First-principles data

At the r²SCAN level, a 2D sheet of GeSe₂ (+1.6% biaxial strain in its plane) shows an electron affinity χ of 5.81 eV.
At the GGA-PBE level, ZrHfCa₂O₆ (P4/mmm) (at 10 GPa) shows a cell volume per atom of 13.2 A^3/atom.
At the PBE0 level, NbKO₃ (Amm2) shows a theoretical energy band gap of 4.03 eV.
According to DFT-LDA, Ag6Cr2O8BrCl (P4mm) (-2% uniaxial strain along [100]) has a unit-cell parameter c of 5.252 angstrom, a ρ_calc of 6.197 g/cm3, an avg. NN distance rNN of 1.982 angstrom, a shortest Br–neighbor distance in the first coordination shell of 2.523 angstrom, a longest Br–X distance (X = first-shell neighbor) of 2.729 angstrom and an average transverse strain of 0.903 %.
According to GGA-PBE, SnZnN₂ (P3m1) (remark: without LO-TO splitting) has a highest Γ-point phonon frequency of 600 cm⁻¹.
At the Stillinger-Weber (force field) level, Zn₃STe₂ (Cm) (+3% biaxial strain in the (010) plane) shows a cell volume per atom of 26.4 A^3/atom.
According to GFN1-xTB (tight binding), AlB₃N₄ (P-6m2) (remark: doubtful: it relaxed to a cell whose proportions differ from the given one's by over 8%) has a cell volume per atom of 12.6 A^3/atom.
At the HSE level, Al₂GaB₂As₅ (Imm2) shows a theoretical energy band gap of 1.14 eV.
At the DFT-LDA level, Li₄NaRb₃S₄ (P-43m) shows a reciprocal of the direction-averaged inverse hole effective mass of 2.307 m_0.
According to SevenNet-0 (machine-learned potential), GaCr₃ (Pm-3n) has a cell volume per atom of 12.1 A^3/atom. As measured, it has a volume of 12.58 Å³/atom (diffraction).
According to DFT-LDA, Pt₃CoSi₄ (Pm) (remark: doubtful: it includes the strain energy of another functional's geometry) has an enthalpy of formation of -0.72 eV atom⁻¹.
At the GGA-PBE level, CuCo₇Nb₄ (P2/m) (+1.5% uniaxial strain along [001]) shows a unit cell dimension a of 4.726 angstrom, a lattice constant b of 4.772 angstrom, a unit-cell parameter c of 6.847 angstrom, a ρ_calc of 9.117 g/cm3, an avg. NN distance rNN of 2.492 angstrom and a shortest Nb–neighbor distance in the first coordination shell of 2.748 angstrom.